First-principles data

Ag2CdSiS4 [Pmn21], +2.4% biaxial strain in the (010) plane by HSE06 -> calculated energy gap 2.2 eV [experiment: unstrained Ag2CdSiS4 (Pmn21): band gap = 2.56 eV (powder, diffuse reflectance)]
KBiTi2O6 [Pmm2] by RS-DDH -> calculated energy gap 4.8 eV [experiment: K0.5Bi0.5TiO3 (alloy, P4mm): optical gap = 3.01 eV (ceramic, direct, UV-visible)]
tetragonal ordered Ba0.5Sr0.5Mg [P4/mmm] by HSEsol -> calculated energy gap 0.0 eV
Zn2SnSiAs4 [I-42m], -1.6% biaxial strain in the (001) plane by mBJ -> calculated energy gap 0.7 eV
Li2AlBS4 [I-4] by DD-RSH-CAM -> calculated energy gap 4.8 eV
YSeI [Pmmn], -3% biaxial strain in the (001) plane, other dimensions held by TASK -> calculated energy gap 3.3 eV
La6Zn4AlSn [I4/mmm] by OFR2 -> calculated energy gap 0.0 eV
tetragonal NbCo2Cu [P4/mmm], on the lattice of NbRh2Cu by PBEsol -> calculated energy gap 0.0 eV
trigonal CGe5 [P3m1] by LDA -> calculated energy gap 0.0 eV
tetragonal BaPtIn5 [P4/mmm] by AM05 -> calculated energy gap 0.0 eV
rhombohedral AgErTe2 [R-3m] by LDA -> calculated energy gap 0.0 eV
tetragonal Cs2MgI4 [I4/mmm] by LDA -> calculated energy gap 2.4 eV
orthorhombic Ca2CdAs2 [Cmc21] by HSE06 -> calculated energy gap 1.6 eV [experiment: band gap = 1.0 eV (UV/vis absorption)]
CuNbO3 [C2/m], -1.5% biaxial strain in the (100) plane by HSE06 -> calculated energy gap 2.4 eV [experiment: unstrained CuNbO3 (C2/m): band gap = 1.89 eV (powder, diffuse reflectance)]
Mg2CdHg4S7 [R3m], +1% biaxial strain in the (0001) plane by r2SCAN -> calculated energy gap 0.5 eV
monoclinic ordered FrTlI1.5Br0.5 [Pm], +2% uniaxial strain along [001] by HSE06 -> calculated energy gap 3.8 eV